Computed values

Q: What does HSE06 hybrid DFT give for anticotunnite Mg2Si (ε_[001] = +0.8%, uniaxial)?
A: The D(E) averaged from about 0.4 eV below to about 0.4 eV above EF is 0.133 states/eV per atom.

Task: estimate the OFR2 result for CaTa7O9 [P4/mmm].
Answer: D(E) averaged from about 0.4 eV below to about 0.4 eV above EF 0.213 states/eV per atom

Q: What does r²SCAN+SOC give for MoPtGe [Pnma]?
A: The D(E) averaged from about 0.4 eV below to about 0.4 eV above EF is 0.671 states/eV per atom.

Q: What does DFT (PBEsol) give for Yb4SiSe3 [Pmmm] (remark: doubtful: the average over energy may be far from the value at the Fermi level itself, and can even change the other way)?
A: The D(E) averaged from about 0.4 eV below to about 0.4 eV above EF is 6.039 states/eV per atom.

Task: estimate the r2SCAN meta-GGA result for NbCr5Mo6 [Immm].
Answer: D(E) averaged from about 0.4 eV below to about 0.4 eV above EF 0.585 states/eV per atom

Task: estimate the DFT-LDA result for ordered ZrSe1.2Te0.8 [P-3m1] (biaxial ε∥ = +0.5%, (0001) plane).
Answer: D(E) averaged from about 0.4 eV below to about 0.4 eV above EF 0.286 states/eV per atom

Task: estimate the MS2 result for Zr4Ag3Pt5Sn4 [P-43m].
Answer: D(E) averaged from about 0.4 eV below to about 0.4 eV above EF 0.383 states/eV per atom

Q: What does DFT-LDA give for Ru3Ir3Co [Cm] (FM configuration)?
A: The D(E) averaged from about 0.4 eV below to about 0.4 eV above EF is 1.063 states/eV per atom, the spin polarization near the Fermi level is -5.25 % and the maximum site-projected spin moment is 1.236 μB.

Task: estimate the DFT (PBEsol) result for MnN [I4/mmm] (+2% equibiaxial strain in (001), other strain components zero).
Answer: D(E) averaged from about 0.4 eV below to about 0.4 eV above EF 0.482 states/eV per atom, maximum site-projected spin moment 3.032 μB, E_MCA (positive: easy axis, negative: easy plane) 0.009 meV per atom, magneto-crystalline anisotropy energy (MAE) per volume (positive values favour an easy axis) 0.156 MJ/m³, μ_orb of the most magnetic element -0.003 μB and strain energy per atom 11.19 meV per atom
When unstrained MnN (theta-MnN, tetragonally distorted NaCl type, I4/mmm) is measured, the ordered moment is 3.3 μB (for Mn, 300 K, neutron powder diffraction).

Task: estimate the r²SCAN+rVV10 result for CdSn2S3 [Cmcm].
Answer: D(E) averaged from about 0.4 eV below to about 0.4 eV above EF 0.067 states/eV per atom and ΔE relative to the I4/mmm configuration 4.359 meV per atom

Q: What does WC give for alpha-Fe (collinear up-up-down state)?
A: The D(E) averaged from about 0.4 eV below to about 0.4 eV above EF is 1.264 states/eV per atom, the spin polarization near the Fermi level is 10.75 %, the maximum site-projected spin moment is 1.992 μB and the energy difference E − E(ferromagnetic start) is 113.9 meV per Fe atom.
As measured, Fe (α, Im-3m) has an ordered moment of 2.175 μB (for Fe, 300 K, spin moment).

Q: What does DFT (PBEsol) give for Ni8As2P [C2/m] (+1.6% equibiaxial strain in (001), other strain components zero)?
A: The D(E) averaged from about 0.4 eV below to about 0.4 eV above EF is 0.604 states/eV per atom, the strain energy per atom is 7.701 meV per atom and the average in-plane stress (σxx + σyy)/2 (tensile > 0) is 6.533 GPa.

Task: estimate the r2SCAN meta-GGA result for Sr3Ga2S6 [I4/mmm].
Answer: D(E) averaged from about 0.4 eV below to about 0.4 eV above EF 0.135 states/eV per atom

Task: estimate the HSE06 hybrid DFT result for Sc6Co3AsP2 [C2] (P = 10 GPa).
Answer: D(E) averaged from about 0.4 eV below to about 0.4 eV above EF 0.347 states/eV per atom

Q: What does optB86b-vdW give for IrPtNi4Si6 [Pmm2]?
A: The D(E) averaged from about 0.4 eV below to about 0.4 eV above EF is 0.263 states/eV per atom.

Task: estimate the HISS result for Sc3UCo6Ge2 [P3m1] (+3% equibiaxial strain in (0001), other strain components zero).
Answer: D(E) averaged from about 0.4 eV below to about 0.4 eV above EF 0.458 states/eV per atom, strain energy per atom 21.09 meV per atom and average in-plane stress (σxx + σyy)/2 (tensile > 0) 8.278 GPa

Q: What does r²SCAN+rVV10 give for VSn2PtS8 [P2/m] (ε_[100] = -3.6%, uniaxial)?
A: The D(E) averaged from about 0.4 eV below to about 0.4 eV above EF is 0.269 states/eV per atom, the spin polarization near the Fermi level is 56.30 %, the maximum site-projected spin moment is 1.258 μB, the strain energy per atom is 10.56 meV per atom and the axial stress under uniaxial loading (tensile positive) is -4.500 GPa.

Task: estimate the r2SCAN meta-GGA result for ScTiCu4In2 [P4/mmm] (P4/mmm ordering, 100% unlike pairs).
Answer: D(E) averaged from about 0.4 eV below to about 0.4 eV above EF 0.332 states/eV per atom

Q: What does DFT (PBEsol) give for Ga3Al5N7P [P3m1] (+2.25% [1-100]/[0001] shear strain)?
A: The D(E) averaged from about 0.4 eV below to about 0.4 eV above EF is 0.067 states/eV per atom, the strain energy per atom is 1.425 meV per atom and the shearing stress is 1.629 GPa.

Task: estimate the r2SCAN meta-GGA result for Ca3Sc2HfO9 [P-3m1].
Answer: D(E) averaged from about 0.4 eV below to about 0.4 eV above EF 0.706 states/eV per atom

Q: What does mBEEF give for WSi2 [Pnma] (biaxial ε∥ = +1.6%, (001) plane)?
A: The D(E) averaged from about 0.4 eV below to about 0.4 eV above EF is 0.097 states/eV per atom.

Q: What does LAK give for MgV2Se4 [Fd-3m]?
A: The D(E) averaged from about 0.4 eV below to about 0.4 eV above EF is 0.610 states/eV per atom, the spin polarization near the Fermi level is 99.69 % and the maximum site-projected spin moment is 1.991 μB.

Task: estimate the r2SCAN meta-GGA result for MgZrGa6 [C2/m] (C2/m ordering).
Answer: D(E) averaged from about 0.4 eV below to about 0.4 eV above EF 0.357 states/eV per atom and ΔE relative to the P4/mmm configuration -0.718 meV per atom

Q: What does DFT (PBEsol) give for HfV2Ta6C6 [Immm] (-3.6% biaxial strain in the (010) plane) (remark: doubtful: the average over energy may be far from the value at the Fermi level itself, and can even change the other way)?
A: The D(E) averaged from about 0.4 eV below to about 0.4 eV above EF is 0.433 states/eV per atom.